{"formula": "Ge3MoO6", "sg": "#148", "xc": "r2SCAN+U", "E_form [eV/atom]": -1.66}
{"formula": "vanadium sesquioxide (V2O3)", "sg": "#61", "xc": "r2SCAN+U", "E_form [eV/atom]": -2.49, "experiment": "V2O3 (R-3c): formation enthalpy -1219 kJ/mol (298 K, Kubaschewski thermochemical tables)"}
{"formula": "MnRhAl2", "sg": "#139", "xc": "r²SCAN", "E_form [eV/atom]": -0.69}
{"formula": "Ti8OsCu2Te", "sg": "#47", "xc": "HSE06+D3", "E_form [eV/atom]": -0.30}
{"formula": "AgAlTi2O6", "sg": "P21/m", "xc": "r²SCAN", "E_form [eV/atom]": -2.76}
{"formula": "Mg2Sc2Te5", "sg": "Cm", "xc": "r2SCAN+rVV10", "E_form [eV/atom]": -1.24}
{"formula": "FeSc2GaO6", "sg": "Ibca", "xc": "r2SCAN+U", "E_form [eV/atom]": -2.89}
{"formula": "ZnSn2SiO5", "sg": "#4", "xc": "r2SCAN+rVV10", "E_form [eV/atom]": -1.88}